2H-tin disulfide, silver replacing tin (AgSn), 1 in every 9 substituted / mBEEF / net spin moment of the cell: 1 μB / largest spin moment on one atom: 0.202 μB
LiScRhSb (space group F-43m), Ru substituting for Rh, 1 in 8 / HSE06 / calculated widest gap near the Fermi level: 1.188 eV / calculated gap between filled and empty levels: 0.000 eV
K2PdS2 (potassium palladium sulfide), slab model of the (100) surface, around 9 angstroms thick, outermost potassium swapped out for sodium / HSE12s / calculated band gap: 0.00 eV
W2Se3Te (space group Pm), freestanding sheet, 2L / r²SCAN+rVV10 (remark: doubtful) / work function: 5.29 eV
Ca-Zn-Al compound CaZn2Al2, slab model of the (100) surface, around 8 angstroms thick, outermost aluminum swapped out for silicon / SOGGA (remark: doubtful) / density of states within about 0.2 eV of the Fermi level: 0.360 states/eV per atom
Ti5Ge3 (space group P-31m), Sn substituting for Ge, 1 in 18 / PBEsol / density of states within about 0.4 eV of the Fermi level: 0.751 states/eV per atom
Ta2Hf2C3N (space group Pmmm) / r²SCAN+SOC / density of states within about 0.4 eV of the Fermi level: 0.217 states/eV per atom
Sr6S5Se (space group C2/m) / MACE-MPA-0 (machine-learned potential) / volume: 28.4 Å³ per atom
scheelite-type neodymium arsenate / PBEsol / lattice constant a: 5.102 Å / lattice constant c: 11.43 Å / density: 6.320 g/cm³ / mean distance to the nearest neighbour: 1.826 Å / shortest distance between two atoms: 1.709 Å; vs observed: a = 5.105 Å (X-ray diffraction)
Cu4Sr4Si7Ge (space group Cm) / PET-MAD-S 1.6 (machine-learned potential) / shear modulus (Hill average): 50.20 GPa / Young's modulus (Hill average): 121.4 GPa / highest zone-centre vibration of the computed cell: 397.8 cm⁻¹ / Poisson's ratio (Hill average): 0.209 / longitudinal speed of sound in a polycrystal: 5.389 km/s / transverse speed of sound in a polycrystal: 3.268 km/s
β1-Cu3Al (space group Fm-3m, cubic), substitutional Bi impurity at the Al site, on 1 of 8 sublattice sites / PBEsol (remark: doubtful) / substitution energy: 2.40 eV
Ta2MgSe2S2 (space group Pnnm) / SOGGA / shear modulus (Hill average): 54.87 GPa / Young's modulus (Hill average): 136.0 GPa / highest zone-centre vibration of the computed cell: 428.4 cm⁻¹ / energy of mixing from MgTa2S4 and MgTa2Se4 in the Pnnm structure: 7.546 meV/atom / Poisson's ratio (Hill average): 0.239 / longitudinal speed of sound in a polycrystal: 4.559 km/s